DFT results

formula  space group  functional  remark  formation energy from the elements [eV per atom]  observed
V5Al  Cmmm, #65  r2SCAN+D3(BJ)-ATM  -  -0.13  -
Zr4CrZn3  P4/mmm  LDA  doubtful: it includes the strain energy of another functional's geometry  -0.15  -
CdHg3Se2Te2  R3m, #160  LDA  doubtful: it includes the strain energy of another functional's geometry  -0.22  -
Ba2ZnSeO6  Fm-3m, #225  MACE-MPA-0 (machine-learned potential)  -  -1.86  -
Ba2SrSnTe4  Amm2, #38  PBEsol  -  -1.35  -
Au7Cd2Ag  Cm  N12  -  -0.12  -
Y2Cu2O5  C2/m, #12  LDA  doubtful: it includes the strain energy of another functional's geometry  -2.47  Y2Cu2O5 (Pna21): formation enthalpy -2210 kJ/mol, or -2.545 eV/atom (powder, 298.15 K)
Mo3WOs2Te8  P1, #1  PET-OMAD-S (machine-learned potential)  -  -0.12  -